DFT results

CoNi5 (P4/mmm, #123), +1.5% biaxial strain in the (001) plane, other dimensions held / optB86b-vdW / magnetic moment 0.78 Bohr magnetons per atom
Wadsley–Roth Nb12WO33, +0.5% biaxial strain in the (100) plane / HSE06 / calculated band gap 3.48 eV
AlB2-type CrB2 / r2SCAN / bulk modulus 249 GPa [measured: bulk modulus 240.2 GPa (single crystal, 300 K, rectangular parallelepiped resonance)]
Sn3S5Te (P31m, #157) / rev-vdW-DF2 / atomic volume 24.8 Å³/atom
MnZrO3 (R3c, #161), -0.75% biaxial strain in the (0001) plane / MS2 / maximum atom-resolved spin moment 4.418 Bohr magnetons
Al2PoTe2 (Imm2, #44) / HSEsol / calculated smallest direct gap 1.233 eV / mh* (harmonic average over directions) 0.550 m₀
Ti2SnZrS8 (P3m1) / LDA (remark: doubtful: the gap is so narrow that the bands may be inverted) / effective mass of electrons 0.73 m₀
BaFe2Se4 (I4/m, #87) / r²SCAN+rVV10 (remark: not the ground state) / magnetic moment 0.86 Bohr magnetons per atom
Ag6CdGa (P4/mmm) / PBEsol (remark: without LO-TO splitting) / highest phonon wavenumber at q = 0 (without LO–TO splitting) 170 1/cm
AgCdGaTe2Se (Cc, #9), +3% biaxial strain in the (100) plane / HSE06 / calculated smallest direct gap 0.904 eV / ΔE vs. the undeformed cell 13.99 meV atom⁻¹ / mean in-plane stress σ∥ (positive = tensile) 2.398 GPa
Pt7In3 (C2/m, #12), at 10 GPa / vdW-DF-cx / calculated band gap 0.00 eV
D019 Fe3Ga / GAM / calculated band gap 0.00 eV
TiNb2Si2 (P4/mbm, #127) / PET-OMat-S (machine-learned potential) / minimum optical phonon frequency ω_min at the Γ point (imaginary modes negative) 130.6 1/cm
YGa4 (P21/m, #11) / PET-OMat-S (machine-learned potential) (remark: without LO-TO splitting) / highest phonon wavenumber at q = 0 (without LO–TO splitting) 268 1/cm
Eu2Co3RuSi4 (C222), +3% uniaxial strain along [010], other dimensions held / r2SCAN / magnetic moment 1.37 Bohr magnetons per atom
C18H14O2S2 (P-1, #2) / rVV10 (remark: doubtful) / mh* (harmonic average over directions) 1.488 m₀
LaB4C4 (P-6m2, #187) / MS1 / DOS near EF (about ±0.2 eV) 0.406 states/eV per atom
Ga2As2Se3Te3 (P2/m, #10), +1% uniaxial strain along [010] / r2SCAN / unit-cell parameter a 6.719 Å / b-axis length 3.949 Å / c-axis lattice parameter 10.04 Å / calculated density 5.800 g/cc / nearest-neighbor distance averaged over all atoms 2.670 Å / distance from tellurium to the closest atom in its first coordination shell 2.714 Å
CrCo2PdN (P4/mmm, #123), +0.8% uniaxial strain along [001] / PBEsol / atomic volume 10.7 Å³/atom
BaSr2Ti3O9 (P-3m1, #164), +2.4% uniaxial strain along [11-20] / rigid-ion Morse (force field) / atomic volume 12.5 Å³/atom
RbNa2Bi (Cmcm, #63) / PBEsol / atomic volume 40.1 Å³/atom
SiSn (P-3m1, #164), +2% uniaxial strain along [11-20], other dimensions held / PBEsol / ΔE vs. the undeformed cell 3.712 meV atom⁻¹ / σ (uniaxial, tension positive) 2.122 GPa
YCuO3 (R-3c, #167) / HSE12s / DOS near EF (about ±0.2 eV) 0.159 states/eV per atom
AlHfTi2N4 (P2/m, #10) / PBEsol / atomic volume 9.7 Å³/atom
CS14 (R-3m, #166) / HSE06+D3 / atomic volume 27.9 Å³/atom [measured: volume 25.30 Å³/atom (diffraction)]
HgZnSSe (P63mc) / GLLB-SC / effective mass of electrons 0.07 m₀
α-Fe, -2.4% uniaxial strain along [111], other dimensions held / TPSS / DOS near EF (about ±0.2 eV) 0.842 states/eV per atom / ⟨vF⟩ 4.355 10⁵ m/s / spin polarization near the Fermi level 46.30 % / maximum atom-resolved spin moment 2.242 Bohr magnetons [measured: unstrained Fe (Im-3m): ordered moment 2.2 μB (for Fe, by neutron scattering)]
Rh4Zn3Sn (I4/mmm) / PBEsol / bulk modulus 199 GPa
MoN (P63/mmc), +1.5% shear strain between [0001] and [11-20] / HSE12 / calculated band gap 0.00 eV [measured: unstrained MoN (P63mc): band gap 0 eV (a metal, no gap)]
Mn4FePtNi4 (P4/m) / PET-OMat-S (machine-learned potential) (remark: without LO-TO splitting) / highest phonon wavenumber at q = 0 (without LO–TO splitting) 268 1/cm
Ti2Fe2Rh2SiAl (P-4m2), on the lattice of Ti2Fe2Rh2GaAl / BEEF-vdW / DOS near EF (about ±0.2 eV) 0.488 states/eV per atom / spin polarization near the Fermi level 93.17 % / maximum atom-resolved spin moment 0.627 Bohr magnetons
GdNi4Ga2Al (R-3m) / HISS / magnetic moment 0.90 Bohr magnetons per atom